Simulation summary

[HSE] In3GaSe3S in P3m1, No. 156, (0001)-plane biaxial strain: -2.4%: theoretical smallest direct gap = 1.722 eV
[GW (G₀W₀@PBE)] zinc-blende GaN: theoretical smallest direct gap = 2.925 eV [measured: band gap 3.3 eV (cubic)]
[r2SCAN+rVV10] ZrNi3 in Pm-3m: bulk modulus = 189 GPa
[MACE-MPA-0 (machine-learned potential)] ordered Hf0.5Ti0.5 in C2, No. 5: volume = 19.7 Å³ per atom
[GGA-PBE] Si7Ge4Sn3 in Cm, No. 8, (010)-plane biaxial strain: +2.4%: longest distance from Sn to its first shell of neighbours = 2.859 Å, strain normal to the (010) plane = -0.972 %
[GGA-PBE] Pb3SnS2Se2 in Pmmm, No. 47, uniaxially strained by -3% along [100], zero transverse strain: mean distance to the nearest neighbour = 2.987 Å, shortest distance from Pb to its first shell of neighbours = 2.992 Å, longest distance from Pb to its first shell of neighbours = 3.038 Å
[GGA-PBEsol] LaBN2 in P-1: mean electron mass = 1.50 electron masses
[r2SCAN+rVV10] wurtzite CdTe in P63mc, No. 186, (0001)-plane biaxial strain: +3%: mean electron mass = 0.08 electron masses [measured: unstrained CdTe (F-43m): electron mass 0.096 m_e]
[WC] GdB6 in Pm-3m, No. 221: net moment = 1.02 μB per atom
[GGA-PBE] CaSc2Si2O8 in P-3c1, -0.8% biaxial strain in the (0001) plane: lattice constant a = 5.327 Å, lattice constant c = 15.60 Å, density = 2.721 g/cm³, mean distance to the nearest neighbour = 1.745 Å, shortest distance from Ca to its first shell of neighbours = 2.425 Å, longest distance from Ca to its first shell of neighbours = 2.425 Å
[GGA-PBE] cubic LaAlO3: energy relative to the R-3c structure = 6.95 meV/atom
[GW (G₀W₀@PBEsol)] KNaH4N2 in Pm, No. 6, under an applied pressure of 3 GPa: theoretical smallest direct gap = 4.501 eV